Compound	Symmetry	Case	Method	Volume [Å³ per atom]	experiment
tetragonal scandium rhodium gallium boride (Sc2Rh5GaB2)	P4/mbm	-	DFT (PBE)	13	volume = 13.06 Å³/atom (diffraction)
tetragonal Ca2Cu3O4Br2	I4/mmm	-	r2SCAN+rVV10	16	-
tetragonal sodium palladium hydride (Na2PdH2)	I4/mmm	-	hybrid DFT (HSE06)	14	-
L12 TiAl3	Pm-3m	-	DFT (r2SCAN)	15	-
K4PbO4	P-1	no spin	DFT (PBE)	22	K4PbO4 (P-1): volume = 20.79 Å³/atom (diffraction)
cubic barium lutetium oxide (BaLu2O4)	Fd-3m	-	r2SCAN+rVV10	17	-
orthorhombic potassium dihydrogen arsenate	-	-	DFT (r2SCAN)	13	-
monoclinic silver nickel titanium oxide (Ag2Ni2TiO5)	Pm	-	r2SCAN+U	12	-